formula & space group & system & method & remark & result & observed \\
\hline
Hf3Si3N8 & No. 146 & - & PET-OMat-S+D3(BJ) (machine-learned potential) & - & lowest q = 0 optical phonon frequency ν_opt (minus sign if imaginary) 82.38 cm-1 & - \\
Ca2In & No. 62 & - & PET-OMAD-S (machine-learned potential) & - & atomic volume 31 Å³ per atom & volume 32.53 Å³/atom (diffraction) \\
Ni3Cu3Sn2 & No. 6 & - & PBE & doubtful: it includes the strain energy of another functional's geometry & formation energy per atom 0.0 eV/atom & - \\
VSnS4 & P3m1 & - & HSE06 & - & computed E_gap 0.4 eV & - \\
CoNiSi4 & No. 12 & -4.5% biaxial strain in the (010) plane & PBE & - & maximum first-shell Si–neighbour separation r_max 2.689 Å; (010) out-of-plane strain 3.523 % & - \\
LiOH & No. 160 & -3% uniaxial strain along [0001] & PBEsol & - & atomic volume 7 Å³ per atom & unstrained LiOH (P4/nmm): volume 9.08 Å³/atom (diffraction) \\
HfZr2SnO8 & Amm2 & +0.5% biaxial strain in the (010) plane & CHGNet 0.3.0 (machine-learned potential) & - & atomic volume 12 Å³ per atom & - \\
B1 MgTe & - & -1% uniaxial strain along [111] & r²SCAN+D3(BJ)+SOC & - & ΔE vs. the undeformed cell 0.692 meV/atom; uniaxial tensile stress (negative in compression) -0.860 GPa & - \\
face-centered cubic Pt & - & - & GFN1-xTB (tight binding) & - & atomic volume 17 Å³ per atom & volume 15.09 Å³/atom (diffraction) \\
Cr2MoO9 & No. 123 & - & LDA & - & crystal density 3.962 g/cc; average nearest-neighbor distance 1.799 Å; lattice parameter a 3.646 Å; c 10.84 Å; ⟨d_NN⟩ (Cr site, 6-fold coordination) 1.804 Å & - \\
TaSbO5 & No. 107 & - & PBE & - & formation energy per atom -1.7 eV/atom & - \\
NaCl-type ZnS & - & - & PBEsol & - & electronic density of states near the Fermi level (within about 0.2 eV) 0.245 states/eV per atom; average v_F 3.658 10⁵ m/s; energy relative to the R3m (form 1) phase 269.4 meV/atom & - \\
Mg2Cd2SeTe3 & No. 8 & +0.8% uniaxial strain along [001] & PET-OMAD-S+D3(BJ) (machine-learned potential) & - & ΔE vs. the undeformed cell 0.198 meV/atom; uniaxial tensile stress (negative in compression) 0.256 GPa & - \\
GaAl3S4 & No. 121 & - & PBEsol & - & electronic density of states near the Fermi level (within about 0.2 eV) 0.072 states/eV per atom & - \\
KLiNb2O6 & No. 5 & +0.8% biaxial strain in the (001) plane & PBEsol & doubtful & reciprocal of the direction-averaged inverse hole effective mass 1.812 m_e & - \\
WSe3 & Pm-3m & - & AM05 & - & electronic density of states near the Fermi level (within about 0.2 eV) 0.678 states/eV per atom; average v_F 6.148 10⁵ m/s & - \\